Calculated properties

rev-vdW-DF2 gives SrO₃ [Aea2] a formation energy of -1.6 eV atom⁻¹.
DFT-HSE06 predicts that LaCuOTe [P4/nmm] has a formation energy of -2.1 eV atom⁻¹.
DFT-r2SCAN predicts that AcAg₄Tl [F-43m] has a formation energy of -0.2 eV atom⁻¹.
r2SCAN+U gives MnAlSbO₅ [Pbam] a formation energy of -2.1 eV atom⁻¹.
r2SCAN+rVV10 gives half-Heusler TiNiSn a formation energy of -0.6 eV atom⁻¹.
DFT-r2SCAN predicts that CoRu₃ [P6₃/mmc] has a formation energy of 0.1 eV atom⁻¹.
OFR2 gives CaHf2Ir3 [P4/mmm] a formation energy of -0.8 eV atom⁻¹.
DFT-r2SCAN predicts that LaMg₄Ni [P-62m] has a formation energy of -0.1 eV atom⁻¹.
DFT-r2SCAN predicts that NbPSe [Immm] has a formation energy of -0.8 eV atom⁻¹.
DFT-r2SCAN gives Ca₄MnO₅ [R-3m] a formation energy of -2.9 eV atom⁻¹.
r2SCAN+rVV10 predicts that Bi₂SnSe₄ [R3m] has a formation energy of -0.4 eV atom⁻¹.
DFT-r2SCAN gives Pd₁₄AlSn [P4/mmm] a formation energy of -0.3 eV atom⁻¹.
r2SCAN+rVV10 gives chalcopyrite TlCuSe₂ a formation energy of -0.3 eV atom⁻¹. Experimentally, it has a formation enthalpy of -97.91 kJ/mol (298 K, EMF with Cu4RbCl3I2 solid electrolyte).
DFT-HSE06 predicts that orthorhombic Al₂Mo₃O₁₂ has a formation energy of -2.3 eV atom⁻¹.
r2SCAN+U predicts that Fe₃P₆O₂₀ [C222₁] has a formation energy of -2.2 eV atom⁻¹.
DFT-r2SCAN gives BaAl₄ [I4/mmm] a formation energy of -0.3 eV atom⁻¹. In experiments on it, the formation enthalpy is -28 kcal/mol (298 K).
DFT-r2SCAN predicts that Mn₂Co₂₁B₆ [Fm-3m] has a formation energy of -0.1 eV atom⁻¹.
DFT-HSE06 predicts that CdGa₄P₄S [Cm] has a formation energy of -0.5 eV atom⁻¹.
DFT-HSE06 gives InTaO₃ [C2/m] a formation energy of -2.3 eV atom⁻¹.
DFT-r2SCAN gives Ba₂ScUO₆ [Fm-3m] a formation energy of -3.6 eV atom⁻¹.
DFT-r2SCAN predicts that BaGa₂As₂O₇ [Pnma] has a formation energy of -2.0 eV atom⁻¹.
r2SCAN+rVV10 predicts that ScZr₂In [P4/mmm] has a formation energy of -0.3 eV atom⁻¹.
r2SCAN+U predicts that DyFeO₃ [Pm-3m] has a formation energy of -2.6 eV atom⁻¹. Measurements on DyFeO3 (Pnma) find a formation enthalpy of -1370 kJ/mol (298.15 K, solid-state electrochemical cells and DSC).
DFT-r2SCAN gives YPdIn [P-62m] a formation energy of -0.9 eV atom⁻¹.
DFT-r2SCAN predicts that DyCu₆O₈Cl [Fm-3m] has a formation energy of -1.3 eV atom⁻¹.
HSE06+D3 gives Bi₁₀Te₃ [R-3m] a formation energy of -0.1 eV atom⁻¹.
r2SCAN+rVV10 predicts that Sc₃SbTe₃ [Pm-3m] has a formation energy of -1.2 eV atom⁻¹.
DFT-r2SCAN gives Ni2Pd [Immm] a formation energy of 0.0 eV atom⁻¹.
r2SCAN+rVV10 gives As₂TeSe₂ [R3m] a formation energy of -0.1 eV atom⁻¹.
DFT-r2SCAN predicts that CaBeSe₂ [I-42d] has a formation energy of -1.4 eV atom⁻¹.
DFT-r2SCAN gives CrB-type SrSi a formation energy of -0.5 eV atom⁻¹. Experimentally, SrSi (Cmcm) has a formation enthalpy of -103.4 kJ/mol (powder, 298 K, Knudsen effusion mass spectrometry and weight loss).
DFT-r2SCAN gives Hf₃ZrO [C2/m] a formation energy of -1.2 eV atom⁻¹.